DFT results

compound  space group  case  method  result  measured
bismuth monotelluride (BiTe)  Fm3̄m  (110) plane strained biaxially by +0.5%  TPSS  density of states within about 0.2 eV of the Fermi level 0.833 states/eV per atom  -
ordered InCl₀.₅I₀.₅  Amm2  (001) plane strained biaxially by +1.2%  rVV10  mean electron mass 0.27 electron masses  -
TaReSi  Ima2  -  DFT-PBEsol  volume 14.8 Å³ per atom  -
barium manganese arsenide (BaMn₂As₂)  I4/mmm  -  DFT (r2SCAN)  calculated band gap 0.30 eV  band gap = 0.86 eV (single crystal, infrared transmission)
GaAlAs2  P3m1  at 2 GPa  MS2  hole mass (harmonic mean over directions) 0.208 m_e  -
CsNaCd8Bi6  Pmmm  +1.5% biaxial strain in the (001) plane  DFT-PBE  lattice constant a 4.982 Å; lattice constant b 9.928 Å; lattice constant c 10.93 Å; density 7.094 g/cm³; mean distance to the nearest neighbour 3.150 Å; shortest distance from Cs to its first shell of neighbours 4.022 Å  -
PtNiGeSi  Pm  -  DFT (r2SCAN)  density of states within about 0.2 eV of the Fermi level 0.233 states/eV per atom  -
CsGeBrI₂  P4/mmm  using the CsGeClI₂ cell parameters  rev-vdW-DF2  elastic constant C44 11.62 GPa; Poisson's ratio (Hill average) 0.268; longitudinal speed of sound in a polycrystal 3.113 km/s; transverse speed of sound in a polycrystal 1.753 km/s; elastic Debye temperature 171.8 K  -
HfTiZr₂O₈ (hafnium titanium zirconium oxide)  I4̄2m  -  DFT-PBE  energy of formation -3.36 eV per atom  -
chromium phosphide (CrP)  I4/mmm  -  SevenNet-l3i5 (machine-learned potential)  volume 14.9 Å³ per atom  CrP (Pnma): volume = 12.47 Å³/atom (diffraction)
ordered Mg₀.₂Zn₀.₈S  R3m  8 GPa  DFT (LDA)  volume 17.7 Å³ per atom  -
AlB2-type niobium diboride  -  +0.5% [11̄00] uniaxial strain  DFT-PBE  volume 9.3 Å³ per atom  -